monoclinic HfVO4 [Pc] | PET-OMat-S (machine-learned potential) | mean atomic volume 10.9 Å^3/atom
Cu2Mn2AsSb [P21/m] | DFT (PBE) | mean atomic volume 16.0 Å^3/atom
Pt3Cd3Ga2 [Pm] | PET-OMat-S (machine-learned potential) | mean atomic volume 19.9 Å^3/atom
hexagonal MnBC [P-6m2] | DFT-LDA | mean atomic volume 7.6 Å^3/atom
orthorhombic Sb2Se3 [Pnma], -0.75% uniaxial deformation along [010] | MACE-MPA-0+D3(BJ) (machine-learned potential) | mean atomic volume 27.3 Å^3/atom; vs measured: unstrained Sb2Se3 (Pnma): volume = 27.09 Å³/atom (diffraction)
monoclinic MoSi3C4 [Cm], -3% uniaxial deformation along [001] | MACE-MPA-0 (machine-learned potential) | mean atomic volume 10.9 Å^3/atom
Be2Ta [Fd-3m], at 6 GPa | PET-OMAD-S (machine-learned potential) | mean atomic volume 10.9 Å^3/atom
TiO2-II [Pbcn], -1.5% biaxial strain in the (100) plane | MACE-MPA-0 (machine-learned potential) | mean atomic volume 10.4 Å^3/atom; vs measured: unstrained TiO2 (P42/mnm): volume = 10.41 Å³/atom (diffraction)